Simulation summary

InGaAlN3 [Cc] was studied in PBEsol, where its hole mass (harmonic mean over directions) equals 0.430 m_e.
Within PBEsol, cubic lanthanum aluminium oxide ((111) biaxial strain, ε_∥ = +4.5%, ε_⊥ = 0) (remark: without LO-TO splitting) is found to have a top optical phonon of 592 cm-1.
Within HSEsol, HfZr3W2N6 [P-3m1, no. 164] is found to have a calculated band gap of 0.00 eV.
Within r²SCAN, Pb2SnTiO6 [Pmm2] (remark: doubtful) is found to have a hole mass (harmonic mean over directions) of 0.689 m_e.
Within TPSS, PtAl [P4/mmm] is found to have a density of states within about 0.4 eV of the Fermi level of 0.332 states/eV per atom.
Within PBE0@PBE, HfSnTe4 [I-4, no. 82] ((001) biaxial strain, ε_∥ = +2.4%, ε_⊥ = 0) is found to have a calculated band gap of 1.62 eV.
bismuth orthoniobate [P-1, no. 2] was studied in TPSS (remark: doubtful: it includes the strain energy of another functional's geometry), where its energy of formation equals -2.05 eV/atom.
Experimentally, MgZnO2 (alloy, P63mc) has a band gap of 4.5 eV (film). Within GW (G0W0 from PBE), MgZnO2 [P-4m2] (+0.75% biaxial strain in the (001) plane) is found to have a calculated smallest direct gap of 3.582 eV.